Task: estimate the r²SCAN result for Ga<sub>3</sub>Rh<sub>2</sub>Y in P6/mmm.
Answer: resistivity from phonons at 300 K (in the basal plane) 53.81 μΩ cm, resistivity from phonons at 300 K (along c) 20.02 μΩ cm, electron-phonon coupling constant λ 0.779 and electrons' mean free path at 300 K 5.351 nm

Task: estimate the HSEsol result for Na2WOCl5 in I4mm.
Answer: computed band gap 0.0 eV

Q: What does HSE06 give for AgScSrS<sub>3</sub> in Cmcm (fixed SrScAgSe<sub>3</sub> cell)?
A: The computed band gap is 2.5 eV.

Q: What does HSE06 give for AuRbO<sub>2</sub> in C2/m (fixed KAuO<sub>2</sub> cell)?
A: The computed band gap is 3.0 eV.

Task: estimate the r²SCAN result for Zn3CdSSe2Te in P1 (-0.8% uniaxial strain along [001]).
Answer: lattice constant a 5.843 Å, lattice constant b 5.849 Å, lattice constant c 7.029 Å, density 5.286 g/cm³, mean distance to the nearest neighbour 2.442 Å and shortest distance from Zn to its first shell of neighbours 2.349 Å

Task: estimate the PBEsol result for PdZr2 in I4/mcm.
Answer: elastic constant C33 211.9 GPa, elastic constant C44 18.64 GPa, Poisson's ratio (Hill average) 0.435, longitudinal speed of sound in a polycrystal 4.415 km/s, transverse speed of sound in a polycrystal 1.492 km/s and elastic Debye temperature 187.6 K

Q: What does r²SCAN give for ScCsO<sub>2</sub> in R-3m?
A: The formation energy is -2.8 eV per atom.

Q: What does r²SCAN give for ordered Hg<sub>0.5</sub>Cd<sub>0.5</sub>C<sub>2</sub>N<sub>2</sub>S<sub>2</sub> in I-4 (fixed HgZnC<sub>4</sub>N<sub>4</sub>S<sub>4</sub> cell) (remark: without LO-TO splitting)?
A: The highest zone-center phonon frequency is 2211 cm⁻¹.
Experimentally, unstrained Hg0.5Cd0.5C2N2S2 (I-4) has a highest zone-centre phonon of 2120 cm⁻¹ (FTIR absorption).

Q: What does r²SCAN give for CdScSe2 in R-3m?
A: The lowest optical phonon at the zone centre (negative if imaginary) is 59.91 cm⁻¹.

Q: What does LDA give for CoAgTe4 in P2/m?
A: The volume is 24 Å³ per atom.

Task: estimate the r2SCAN+rVV10 result for NiLaSi<sub>2</sub> in R-3m.
Answer: volume 18 Å³ per atom

Task: estimate the PBEsol result for ScAgMgTe<sub>3</sub> in Cm.
Answer: mean electronic relative permittivity 7.664 and long-wavelength refractive index (mean over directions) 2.768

Q: What does PBEsol give for wurtzite CdO?
A: The volume is 16 Å³ per atom.
Measurements on CdO (Fm-3m) find a volume of 12.95 Å³/atom (diffraction).

Q: What does r²SCAN give for Ag<sub>2</sub>LiPd<sub>3</sub>O<sub>6</sub> in P2/m?
A: The lowest optical phonon at the zone centre (negative if imaginary) is 100.6 cm⁻¹.

Task: estimate the rSCAN result for ZrRu4Zn2Ge in P4/mmm.
Answer: volume 14 Å³ per atom

Task: estimate the PBEsol result for ordered AlSb<sub>0.625</sub>As<sub>0.375</sub> in R3.
Answer: transverse speed of sound in a polycrystal 2.716 km/s and elastic Debye temperature 310.6 K

Q: What does SCAN give for ZnPtAs in F-43m (on the lattice of MgPtAs)?
A: The computed band gap is 0.0 eV.

Q: What does PBEsol give for ordered InP<sub>0.5</sub>As<sub>0.5</sub> in Pmn2<sub>1</sub>?
A: The lowest optical phonon at the zone centre (negative if imaginary) is 48.29 cm⁻¹, the mean lattice thermal conductivity at 300 K is 29.58 W/(m K) and the mean lattice thermal conductivity at 300 K with a single isotope of each element is 29.66 W/(m K).

Q: What does PET-OMat-S (machine-learned potential) give for Ag<sub>2</sub>CaTe<sub>2</sub> in P-3m1?
A: The lowest optical phonon at the zone centre (negative if imaginary) is 34.85 cm⁻¹.

Task: estimate the PBEsol result for Co<sub>2</sub>SrGe<sub>2</sub> in I4/mmm.
Answer: resistivity times mean free path, ρλ (along c) 16.23 10⁻¹⁶ Ω m²

Q: What does HSE06 give for CdCuAs in P6<sub>3</sub>mc?
A: The elastic constant C33 is 96.39 GPa, the elastic constant C44 is 12.20 GPa, the Poisson's ratio (Hill average) is 0.337, the longitudinal speed of sound in a polycrystal is 3.796 km/s, the transverse speed of sound in a polycrystal is 1.883 km/s and the elastic Debye temperature is 227.9 K.

Q: What does mTASK give for SnGe4C in P3m1?
A: The density of states within about 0.2 eV of the Fermi level is 0.120 states/eV per atom.

Q: What does HSE06 give for NaRuF6 in R-3 (-0.5% biaxial strain in the (0001) plane) (remark: doubtful: it relaxed to a cell whose proportions differ from the given one's by over 8%)?
A: The computed band gap is 3.8 eV.

Task: estimate the r2SCAN+rVV10 result for B19 AuTi martensite (biaxially strained by +1% in the (001) plane) (remark: doubtful: the average over energy may be far from the value at the Fermi level itself, and can even change the other way).
Answer: density of states within about 0.2 eV of the Fermi level 0.747 states/eV per atom

Q: What does r²SCAN give for NbIn<sub>3</sub>O<sub>4</sub> in Imm2 (remark: without LO-TO splitting)?
A: The highest zone-center phonon frequency is 801 cm⁻¹.

Q: What does PBEsol give for Cs2K2Mg4SbAs3 in I4mm (+0.75% biaxial strain in the (001) plane)?
A: The energy relative to the unstrained cell is 0.531 meV/atom and the mean in-plane stress, positive in tension is 0.375 GPa.

Task: estimate the r²SCAN result for Bi<sub>2</sub>LaO<sub>4</sub>Br in P4/mmm (remark: doubtful).
Answer: lattice thermal conductivity along the c axis at 300 K 1.085 W/(m K)

Task: estimate the PBEsol result for SnTe in P6<sub>3</sub>/mmc (remark: without LO-TO splitting).
Answer: highest zone-center phonon frequency 113 cm⁻¹

Task: estimate the LDA result for Ba<sub>4</sub>GeP in P4/mmm.
Answer: computed band gap 0.0 eV

Q: What does LDA give for ordered Zn<sub>0.2</sub>Mg<sub>0.8</sub>Se<sub>0.4</sub>Te<sub>0.6</sub> in I-4m2?
A: The mean electron effective mass is 0.15 electron masses.

Task: estimate the HSE06 result for Sn<sub>2</sub>Ni in Fm-3m (remark: doubtful).
Answer: density of states within about 0.2 eV of the Fermi level 0.308 states/eV per atom and mean Fermi velocity 10.68 10⁵ m/s

Task: estimate the LDA result for Mn4GaC in I422 (remark: not the ground state; doubtful).
Answer: density of states within about 0.2 eV of the Fermi level 0.949 states/eV per atom